Simulation summary

BaAg [Pnma] was studied in PET-OMAD-S (machine-learned potential), where its V/N equals 33.9 Å^3/atom. In the lab, it shows a volume of 35.86 Å³/atom (diffraction).
Within PBEsol, Rh4Pt5Zn [P4/mmm] is found to have a V/N of 14.2 Å^3/atom.
W3GeSi5 [I4mm] was studied in r2SCAN, where its V/N equals 13.7 Å^3/atom.
Within PET-OMat-S (machine-learned potential), SrCuBi [R3m, no. 160] is found to have a V/N of 29.0 Å^3/atom.
Mg₄NiCu₂ [R3̄m, no. 166] was studied in SevenNet-l3i5 (machine-learned potential), where its V/N equals 17.1 Å^3/atom.
Within r2SCAN+D4, Ag₂CdAlTe₄ [C2, no. 5] is found to have a V/N of 31.5 Å^3/atom.
Cd₂HgSSeTe [C2, no. 5] was studied in PET-OMat-S (machine-learned potential), where its V/N equals 30.9 Å^3/atom.
Ba₃In₂P₄ [C2/m, no. 12] was studied in HSE06, where its V/N equals 29.9 Å^3/atom.
YBi₃O₄Se₂ [Amm2, no. 38] was studied in HSE06, where its V/N equals 18.2 Å^3/atom.
Within PET-OMat-S (machine-learned potential), CaLa₂Ag₆ [P6/mmm, no. 191] is found to have a V/N of 24.8 Å^3/atom.
Within PET-OMAD-S (machine-learned potential), TaRu₅Si₄ [P4/mmm, no. 123] is found to have a V/N of 12.9 Å^3/atom.
V₃Se₄ [P6₃/m, no. 176] was studied in PBEsol, where its V/N equals 18.3 Å^3/atom. When V3Se4 (C2/m) is measured, the volume is 18.24 Å³/atom (diffraction).